1. Cd4SeTe3 (Pm, no. 6): DFT (PBEsol) volume per atom 32.6 Å³/atom
2. Cd2SSe (I4_1/amd, no. 141): MACE-MPA-0 (machine-learned potential) volume per atom 22.3 Å³/atom
3. W3Sn intermetallic (Pm-3n, no. 223): PET-OMat-S (machine-learned potential) volume per atom 17.1 Å³/atom
4. barium titanium fluoride (BaTiF6) (Fm-3m, no. 225): PET-MAD-S 1.6 (machine-learned potential) volume per atom 22.5 Å³/atom
5. AuCu3O2 (P2): HISS volume per atom 14.1 Å³/atom
6. Hg3S2Te (I-4m2, no. 119): DFT (PBEsol) volume per atom 28.4 Å³/atom
7. NiAs-type TiS: hybrid DFT (HSE06) volume per atom 14.4 Å³/atom; vs measured: volume 15.18 Å³/atom (diffraction)
8. TaPd2Pt intermetallic (P4/mmm, no. 123): hybrid DFT (HSE06) volume per atom 15.3 Å³/atom
9. Y2Zr2Ag intermetallic (I4/mmm, no. 139): DFT (r2SCAN) volume per atom 25.1 Å³/atom
10. nickel palladium selenide (Ni2PdSe4) (Cmmm, no. 65): hybrid DFT (HSE06) volume per atom 17.9 Å³/atom
11. copper silver oxide (Cu3Ag3O2) (P1, no. 1): HSE12 volume per atom 13.3 Å³/atom
12. TaPd intermetallic (P4/nmm, no. 129): vdW-DF3-opt1 volume per atom 16.2 Å³/atom
13. zinc silver boride (Zn2AgB) (R3m, no. 160): DFT (r2SCAN) volume per atom 13.4 Å³/atom
14. rubidium sodium oxide (RbNaO6) (C2/m, no. 12): hybrid DFT (HSE06) volume per atom 15.8 Å³/atom
15. LiNi2IO6 (R3, no. 146): hybrid DFT (HSE06) volume per atom 10.5 Å³/atom
16. Ga2BP3 (Cmc21): PET-MAD-S 1.6 (machine-learned potential) volume per atom 16.9 Å³/atom
17. Nb2Au (I4/mcm): DFT (PBEsol) volume per atom 17.9 Å³/atom
18. tungsten germanide (WGe2) (I4/mmm, no. 139): DFT (PBEsol) volume per atom 14.9 Å³/atom
19. indium tin oxide (In4SnO8) (C2/m, no. 12), -1.6% uniaxial strain along [001]: DFT (PBEsol) volume per atom 14.4 Å³/atom
20. barium strontium zinc germanide (BaSrZn2Ge2) (P-3m1, no. 164): DFT (r2SCAN) volume per atom 26.0 Å³/atom
21. tin tantalum niobium oxide (SnTaNbO6) (Cm, no. 8): Hartree-Fock (remark: doubtful: it relaxed to a cell whose proportions differ from the given one's by over 8%) volume per atom 16.7 Å³/atom
22. SbInSe3 (R3c, no. 161): DFT (r2SCAN) volume per atom 28.9 Å³/atom
23. Zn5S3Se2 (C2): MACE-MPA-0 (machine-learned potential) volume per atom 21.6 Å³/atom
24. magnesium scandium molybdenum oxide (MgScMoO4) (Imma, no. 74): DFT (PBEsol) volume per atom 11.3 Å³/atom
25. lithium oxide (Li2O) (P4_2/mnm, no. 136), -1.5% uniaxial strain along [100]: PBEsol+D3(BJ) volume per atom 9.0 Å³/atom; vs measured: unstrained Li2O (Fm-3m): volume 8.19 Å³/atom (diffraction)
26. CO2 phase I: rVV10 (remark: doubtful: two programs disagree under rVV10) volume per atom 13.9 Å³/atom; vs measured: volume 14.82 Å³/atom (150 K, diffraction)
27. Zr2CO (Pmma, no. 51): DFT (r2SCAN) volume per atom 12.6 Å³/atom
28. sodium lithium cerium sulfide (Na2LiCe3S6) (C2/m, no. 12): hybrid DFT (HSE06) volume per atom 24.2 Å³/atom
29. BaHfIrAl intermetallic (F-43m, no. 216): DFT (r2SCAN) volume per atom 20.4 Å³/atom
30. AlSnCu intermetallic (Ima2, no. 46): optB86b-vdW volume per atom 17.7 Å³/atom
31. lithium titanium nitride (Li2TiN2) (P-3m1, no. 164), -1.2% uniaxial strain along [1-100]: DFT (r2SCAN) volume per atom 8.7 Å³/atom
32. CoNi3Ga4Ge4 (I-42m), -3.6% uniaxial strain along [110]: PET-OMat-S (machine-learned potential) volume per atom 14.6 Å³/atom